Calculated properties

[HISS] GaP, Na-on-Ga substitution, 25% Na: calculated widest gap near the Fermi level = 1.721 eV, calculated gap between filled and empty levels = 1.721 eV [measured: undoped GaP (F-43m): band gap = 2.26 eV (300 K)]
[mBJ] CdGeN2 (I-42d): calculated widest gap near the Fermi level = 1.970 eV, calculated gap between filled and empty levels = 1.970 eV
[DFT-LDA] Mg₃Cd₃Se₄Te₂ (No. 156), neutral Cd antisite on the Te site (next to 4 Cd), 48-atom cell: calculated widest gap near the Fermi level = 0.578 eV, calculated gap between filled and empty levels = 0.028 eV
[HSE06 hybrid DFT] ordered Cs₁.₅Rb₀.₅HgSn (No. 6), neutral Sn vacancy (site 2 of 2), 32-atom cell: calculated widest gap near the Fermi level = 0.292 eV, calculated gap between filled and empty levels = 0.000 eV
[HSE06 hybrid DFT] Ba₂AlTaO₆ (No. 166), Ti-on-Al substitution (site 1 of 2), 1 in 4: calculated widest gap near the Fermi level = 3.313 eV, calculated gap between filled and empty levels = 0.000 eV, net spin moment of the cell = 1 μB, largest spin moment on one atom = 0.646 μB
[DFT (PBEsol)] Cd3S2Te (Cm): calculated widest gap near the Fermi level = 0.554 eV, calculated gap between filled and empty levels = 0.554 eV
[M06-SX] LiScPdSn (F-43m): calculated widest gap near the Fermi level = 0.626 eV, calculated gap between filled and empty levels = 0.626 eV
[HISS] Ga₆Se₅S, nanosheet: calculated widest gap near the Fermi level = 3.312 eV, calculated gap between filled and empty levels = 3.312 eV
[HSE06 hybrid DFT] cuprite (Cu₂O), Sb-on-Cu substitution, 1 in 16: calculated widest gap near the Fermi level = 0.310 eV, calculated gap between filled and empty levels = 0.310 eV, largest spin moment on one atom = 0.281 μB [measured: undoped Cu2O (cuprite, Pn-3m): band gap = 2.06 eV]
[HSE06 hybrid DFT] MgSnP₂O₈ (No. 12), Ga-on-Sn substitution, 1 in 4: calculated widest gap near the Fermi level = 4.658 eV, calculated gap between filled and empty levels = 0.000 eV, net spin moment of the cell = 1 μB, largest spin moment on one atom = 0.100 μB
[HSE06 hybrid DFT] ferroelectric LiNbO₃ (No. 161), Pt-on-Li substitution, 1 in 14 (remark: doubtful): calculated widest gap near the Fermi level = 1.492 eV [measured: undoped LiNbO3 (R3c): band gap = 4.0 eV (approximate)]
[r2SCAN meta-GGA] RbAuCl₄ (No. 15), Br-on-Cl substitution (4-fold site), 1 in 24: calculated widest gap near the Fermi level = 2.099 eV, calculated gap between filled and empty levels = 2.099 eV [measured: undoped RbAuCl4 (layered ABX4 type, monoclinic, C2/c): optical gap = 2.37 eV (powder absorption spectroscopy)]
[HSE06+D3(BJ)] BiSb5Se6Te3 (P1), neutral Se vacancy (site 4 of 6), 30-atom cell: calculated widest gap near the Fermi level = 0.406 eV, calculated gap between filled and empty levels = 0.356 eV
[HISS] In₆NP₅ (No. 156): calculated widest gap near the Fermi level = 0.276 eV, calculated gap between filled and empty levels = 0.276 eV
[HSE06 hybrid DFT] ferroelectric orthorhombic HfO₂, Si-on-O substitution (3-fold site), 1 in 16: calculated widest gap near the Fermi level = 2.728 eV, calculated gap between filled and empty levels = 2.728 eV [measured: undoped HfO2 (monoclinic, P21/c): band gap = 5.8 eV]
[HISS] ordered Mg₀.₅Cd₀.₅Se (No. 8), Ag-on-Cd substitution (site 2 of 2), 1 in 8: calculated widest gap near the Fermi level = 2.028 eV, calculated gap between filled and empty levels = 0.561 eV, net spin moment of the cell = 1 μB, largest spin moment on one atom = 0.248 μB
[DD-r²SCANH] BaMgLa₂O₅ (No. 71): calculated widest gap near the Fermi level = 4.959 eV, calculated gap between filled and empty levels = 4.959 eV
[HSE06 hybrid DFT] K₂LiScCl₆ (No. 87): calculated widest gap near the Fermi level = 5.506 eV, calculated gap between filled and empty levels = 5.506 eV
[MS0] TeO3 (R-3c): calculated widest gap near the Fermi level = 1.851 eV, calculated gap between filled and empty levels = 1.851 eV [measured: optical gap = 3.1 eV (at an unstated temperature, by diffuse reflectance)]
[HISS] sinoite (Si₂N₂O), Sn-on-Si substitution, 1 in 16: calculated widest gap near the Fermi level = 6.496 eV, calculated gap between filled and empty levels = 6.496 eV
[HSEsol] CdSbO₃ (No. 146): calculated widest gap near the Fermi level = 2.147 eV, calculated gap between filled and empty levels = 2.147 eV
[r2SCAN meta-GGA] Zr₃GeO₈ (No. 121), Cr-on-Ge substitution, 1 in 4: calculated widest gap near the Fermi level = 2.169 eV, calculated gap between filled and empty levels = 2.169 eV
[HSE06 hybrid DFT] double perovskite Ca₂OsInO₆ (remark: not the ground state): calculated widest gap near the Fermi level = 2.078 eV, calculated gap between filled and empty levels = 2.078 eV, largest spin moment on one atom = 1.693 μB
[HSE06 hybrid DFT] Hf₂TiGeO₈ (No. 10), neutral O vacancy (next to 2 Hf and 1 Ti), 24-atom cell: calculated widest gap near the Fermi level = 2.524 eV, calculated gap between filled and empty levels = 1.168 eV